AlScN2 in #156 by GW (G0W0@PBE) => calculated bandgap energy 4.27 eV
MgPbSe2 in #156 by DFT-PBE => calculated bandgap energy 0.99 eV
WSSe in Cm, -1.5% uniaxial strain along [010] by HSE06@PBE => calculated bandgap energy 1.35 eV [experiment: WSSe (P3m1): optical gap = 1.84 eV (film, 1 layer, photoluminescence band centre)]
potassium bromide, ultrathin sheet by DFT-PBEsol => calculated bandgap energy 4.53 eV
In9NiCoK in #187, +2.4% biaxial strain in the (10-10) plane, other dimensions held by TPSS => calculated bandgap energy 0.00 eV
SiGe7 in Amm2, +2% uniaxial strain along [010] by DFT (LDA) => calculated bandgap energy 0.00 eV
willemite-II silicon nitride by HSE06@PBE => calculated bandgap energy 5.50 eV [experiment: Si3N4 (amorphous): band gap = 5.0 eV (approximate value)]
In2BiSbTe6, ultrathin sheet, +2% uniaxial strain along a shortest lattice vector by HSEsol (remark: doubtful: the step to a band edge, which was taken from another method's bands, may not hold here) => calculated bandgap energy 0.30 eV